Simulation summary

AgCuS [Pnma], (1 0 0) slab, 11.9 Å thick film by sX-LDA -> calculated E_gap 0.82 eV; vs experiment: bulk AgCuS (room-temperature orthorhombic (beta), Cmc21): band gap = 1.25 eV (powder, 300 K, diffuse reflectance)
tetragonal ZrOS [P4/nmm], neutral O vacancy, 24-atom host supercell, chemical potentials taken from the elemental phases by r2SCAN meta-GGA -> formation enthalpy 4.86 eV
MoCo2Pt, (100) film, ≈7 Å thick, Co → Ni substitution at the outermost Co sites by TM -> calculated E_gap 0.00 eV
LaZrN2 [R-3m] by BEEF-vdW -> DOS within ~0.4 eV of EF 0.294 states/eV per atom
CaPt2Ga2 [I4/mmm], (100) surface, 8.2 Å film by GGA-PBEsol -> E_surf 1.15 J m-2
MgNiO3 [R-3] by GW (G0W0 from r2SCAN) -> calculated E_gap 2.85 eV
KHBr2 [I4/mcm], (1 0 0) slab, 14.5 Å thick film by HSE06 hybrid DFT -> VBM depth below vacuum 7.42 eV
HfGeTe [P4/nmm], (100) surface, 7.7 Å film by r2SCAN meta-GGA (remark: doubtful: it includes the strain energy of another functional's geometry) -> E_surf 1.18 J m-2
MgY2Sc, (110) film, ≈7 Å thick, Mg → Ag substitution at the outermost Mg sites by DFT-LDA -> work function 3.16 eV
stannite-type Cu2CdGeTe4, Pd atom occupying a Cu lattice site, on 1 of 8 sublattice sites by r2SCAN+rVV10 (remark: doubtful: it includes the strain energy of another functional's geometry) -> energy of substitution 0.28 eV
Rb2NaMnF6, (100) film, ≈12 Å thick, F → H substitution at the outermost F sites by HSE12 -> largest on-site spin moment 3.605 Bohr magnetons
UOTe [P4/nmm], neutral Te vacancy, 24-atom supercell by GGA-PBEsol (remark: doubtful) -> DOS within ~0.4 eV of EF 1.734 states/eV per atom, near-EF spin polarization 93.92 %